Within vdW-DF-cx, zircon ErVO4 (remark: 4f levels left out) is found to have a calculated least direct gap of 2.91 eV.

trigonal Bi4GeTe7 in P-3m1, no. 164 was studied in DFT (r2SCAN), where its formation energy equals -0.23 eV/atom. Experiment gives it a formation enthalpy of -231.7 kJ/mol, or -0.2001 eV/atom (powder, 298 K, EMF of concentration cells).

ε-TeI4 was studied in SCAN, where its lattice constant a equals 17.204 Å and its lattice constant c equals 11.971 Å. In the lab, TeI4 (I41/amd) shows a = 16.12, c = 11.2 Å (tetragonal, X-ray diffraction).

Within BEEF-vdW, NiCr2O4 in Fd-3m is found to have a volume of 10.6 Å³/atom. When it is measured, the volume is 10.24 Å³/atom (302 K, diffraction).

cubic CsPbCl3 was studied in DFT (PBE), where its lattice constant a equals 5.735 Å. Experiment gives it a = 5.605 Å (perovskite, high-temperature form, above 47 C).

Within r²SCAN+D4, face-centered cubic Pd is found to have an elastic constant C33 of 243 GPa, an elastic constant C44 of 80.0 GPa and an elastic constant C66 of 80.0 GPa. In the lab, it shows a C44 of 71.7 GPa (single crystal).

hexagonal CeNi2Al3 in P6/mmm, no. 191 was studied in rVV10, where its longitudinal speed of sound equals 6.06 km/s, its transverse speed of sound equals 3.53 km/s and its Debye temperature equals 458 K.

Within optB86b-vdW, monoclinic Sb5O7I in P21/c, no. 14 is found to have a formation energy of -1.30 eV/atom.